ErTl (Pm-3m): theory against experiment

Volume. Calculations give 26.87 Å³/atom with SevenNet-0 (machine-learned potential), 26.13 Å³/atom with r2SCAN and 26.63 Å³/atom with PBEsol. Measurements give 25.41 Å³/atom (diffraction) and 25.64 Å³/atom (diffraction).

Lattice constant a. Calculations give 3.762 Å with PBEsol. Measurements give 3.715 Å (CsCl type, 298 K) and 3.704 Å (CsCl type).